ZrV4W (F-43m), on the lattice of TiV4W
functional: HSE03
calculated electronic band gap: 0.00 eV

LaIr (C2/m, monoclinic)
functional: HSE12
calculated electronic band gap: 0.00 eV

Ga2Al4N5P (P3m1)
functional: HSE
calculated electronic band gap: 0.00 eV

Rb<sub>2</sub>AgSb (Cmcm, orthorhombic)
functional: HSE12
calculated electronic band gap: 1.97 eV

Ca<sub>3</sub>Sn<sub>2</sub>GeTe<sub>6</sub> (P1, triclinic)
functional: GGA-PBEsol
calculated electronic band gap: 0.53 eV

chalcopyrite magnesium silicon arsenide (I-42d, tetragonal), +1.8% [001]/[100] shear strain
functional: GGA-PBEsol
calculated electronic band gap: 1.04 eV
measured: unstrained MgSiAs2 (I-42d): band gap 1.83 eV

SnSi7 (P3m1), +2.4% biaxial strain in the (0001) plane
functional: HSE
calculated electronic band gap: 0.33 eV

fluorite calcium fluoride
functional: HSE12s
calculated electronic band gap: 9.93 eV
measured: band gap 12.0 eV (298 K)

ordered InSe<sub>0.5</sub>S<sub>0.5</sub> (Cm, monoclinic), -2% [010] uniaxial strain
functional: DD-r2SCANH
calculated electronic band gap: 2.06 eV

NaAlAsH (P6<sub>3</sub>mc, hexagonal), under 3 GPa
functional: PBE0
calculated electronic band gap: 3.49 eV

Ti<sub>2</sub>NbSn (P4/mmm, tetragonal)
functional: SOGGA11
calculated electronic band gap: 0.00 eV

Ta3TiW4 (Cmmm)
functional: HSE
calculated electronic band gap: 0.00 eV

Ti<sub>2</sub>MoPd (Fm-3m, cubic)
functional: HSE12s
calculated electronic band gap: 0.00 eV

Li<sub>2</sub>ZnSi (F-43m, cubic)
functional: HLE16
calculated electronic band gap: 0.53 eV

ordered TaGe<sub>0.5</sub>Si<sub>1.5</sub> (Amm2, orthorhombic)
functional: HISS
calculated electronic band gap: 0.00 eV
measured: TaGe0.5Si1.5 (alloy): band gap 0 eV (metallic, no gap)

Ca3Al2As4 (C2/c), +1.2% biaxial strain in the (010) plane
functional: SCAN+rVV10
calculated electronic band gap: 1.42 eV